First-principles data

Crystal & Space group & System & Theory & Theoretical min. direct gap [eV] & experimental value \\
\hline
CdMgTe$_{5}$Zn$_{3}$ & - & (010)-oriented film, ~9 Å thick, indexed on the ordered crystal's axes & HISS & 3.103 & - \\
Al$_{2}$In$_{3}$P$_{5}$(100) & C2 & t$_{film}$ = 13.5 Å & r2SCAN meta-GGA & 0.870 & Al2In3P5 (alloy, P63mc): band gap 2.23 eV (nanostructure, 300 K, photoluminescence) \\
AlAsSZn(11$\bar{2}$0) & R3m & t$_{film}$ = 5.9 Å & HISS & 2.143 & - \\
CdMgS$_{2}$(010) & Pmmn & t$_{film}$ = 15.9 Å & HSE06 hybrid DFT & 2.413 & - \\
InGa3Al2P6 & C2 & (100) surface, 5.9 Å film & PBEsol+D3(BJ) & 0.602 & - \\
Cs3Ag2Cl3Br2 & I4/mmm & (100) surface, 7.7 Å film & HSE06 hybrid DFT & 4.012 & - \\
AlO$_{6}$ScY$_{2}$(11$\bar{2}$0) & R$\bar{3}$ & t$_{film}$ = 5.5 Å & HSE03 & 4.839 & - \\
IrKS$_{2}$(11$\bar{2}$0) & R3m & t$_{film}$ = 9.2 Å & r2SCAN meta-GGA & 0.579 & - \\
diphosphorus trisulfide & Pmn2$_{1}$ & freestanding sheet, 2 layers thick & rVV10 & 2.332 & - \\
HNSr(010) & Cmcm & t$_{film}$ = 12.6 Å & HSE06 hybrid DFT & 1.647 & - \\
PtSe$_{4}$Sn & C2/m & freestanding sheet, 3 layers thick & HSE06 hybrid DFT & 1.509 & - \\
monoclinic ZnCsBr$_3$ & C2/m & - & WC & 3.706 & - \\